## GeSi3 in C2/m, -1.5% uniaxial strain along [100]
GFN1-xTB (tight binding) results
volume: 22 Å³ per atom

## NiSi in Pmmn, orthorhombic, -0.75% (001) biaxial strain
PET-OMat-S (machine-learned potential) results
volume: 11 Å³ per atom
lab value: unstrained NiSi (Pnma): volume = 12.10 Å³/atom (diffraction)

## FeAlF5 in Immm, +0.75% uniaxial strain along [010]
PET-OMat-S (machine-learned potential) results
volume: 12 Å³ per atom
lab value: unstrained FeAlF5 (Immm): volume = 11.71 Å³/atom (diffraction)

## BaSrTi2O6 in Cm, -1.5% uniaxial strain along [010]
rigid-ion Morse (force field) results
remark: doubtful
volume: 12 Å³ per atom

## Bi5AsSe3Te3 in P3m1, trigonal, +2% (0001) biaxial strain
SevenNet-0+D3(BJ) (machine-learned potential) results
volume: 30 Å³ per atom

## Sc2InGaS6 in R3, rhombohedral
MACE-MPA-0 (machine-learned potential) results
volume: 21 Å³ per atom

## ReTcB4 in C2/m, monoclinic, -1.5% (001) biaxial strain
MACE-MPA-0 (machine-learned potential) results
volume: 9 Å³ per atom

## Ce3ZrO8 in C2/m, at 5 GPa
PBEsol results
volume: 12 Å³ per atom

## 2H-WSe2 in P63/mmc, -0.75% biaxial strain in the (0001) plane
GFN1-xTB (tight binding) results
volume: 19 Å³ per atom
lab value: unstrained WSe2 (P63/mmc): volume = 20.26 Å³/atom (diffraction)

## chalcopyrite CuAlSe2
PW91 results
volume: 23 Å³ per atom
lab value: volume = 21.54 Å³/atom (diffraction)

## W2MoReS8 in Pmm2
PBE+D3(BJ) results
volume: 17 Å³ per atom

## TaNiSi in F-43m
LDA results
volume: 14 Å³ per atom

## InGaAl4As6 in C222, orthorhombic, -1.2% (001) biaxial strain
PBEsol results
volume: 23 Å³ per atom

## Si8Ge7C in F-43m, cubic, +2% (001) biaxial strain
PBEsol results
volume: 20 Å³ per atom

## Mg5ZnO6 in P-3m1, trigonal
PBEsol results
volume: 9 Å³ per atom

## alpha-Si3N4 in P31c
PBE results
volume: 11 Å³ per atom
lab value: volume = 10.49 Å³/atom (diffraction)